Computed values

Formula; Space group; Theory; Formation energy per atom [eV/atom]; expt.
YbHg2; P6/mmm, hexagonal; OFR2; -0.50; -
arsenopyrite-type RuAsS; -; HSE06+D3; -0.76; -
Cr3Si-type Nb3Os; -; r²SCAN; -0.31; -
CoGe2; Cmce, orthorhombic; r²SCAN; -0.01; -
Sr4GeP4; P-43n, cubic; r²SCAN+rVV10; -1.16; -
Mg2Mn6CN; P4/mmm; r²SCAN; -0.18; -
Cu2GeTe3; Imm2, orthorhombic; r²SCAN; -0.11; Cu2GeTe3 (phase not stated): formation enthalpy -92 kJ/mol (298 K, EMF)
Mg2PN3; Cmc2_1, orthorhombic; r²SCAN+rVV10; -1.18; -
Pd5InAl2; I4/mmm; r²SCAN; -0.75; -
SmPdGa; Pnma, orthorhombic; r²SCAN; -0.92; -
Ra4Hf3TiO12; P4/mmm, tetragonal; r²SCAN; -3.49; -
B2 TiCo; Pm-3m; r²SCAN; -0.41; formation enthalpy -82.6 kJ/mol (298 K, direct synthesis calorimetry)
Y6ScS8; Fm-3m, cubic; r²SCAN+rVV10; -2.36; -
ZnPdF6; R-3, rhombohedral; r²SCAN; -1.91; -
Mg(OH)Cl; P63mc; HSE06+D3; -1.99; Mg(OH)Cl (phase not stated): formation enthalpy -191.3 kcal/mol, or -2.074 eV/atom (298 K)
LiNbO3-type ZnTiO3; R3c; HSE; -2.50; ZnTiO3 (R-3): formation enthalpy -309.1 kcal/mol, or -2.681 eV/atom (298 K)
NiPdTe; Pnma, orthorhombic; r²SCAN; -0.24; -
Ag2HgGeTe3S; Cm, monoclinic; HSE; -0.21; -
Ba2Cr2Ti4O13; C2/m; r²SCAN; -3.18; -
TiTa2Mo; Immm, orthorhombic; r²SCAN; -0.07; -
Sr3Pt2Sn2; Pbcm, orthorhombic; r²SCAN; -0.93; -
SrCu4Si; Cmmm; r²SCAN; -0.17; -
PaV3O6; R3, rhombohedral; r²SCAN; -2.91; -
CdIn2GeN4; I-42m, tetragonal; r²SCAN+rVV10; -0.15; -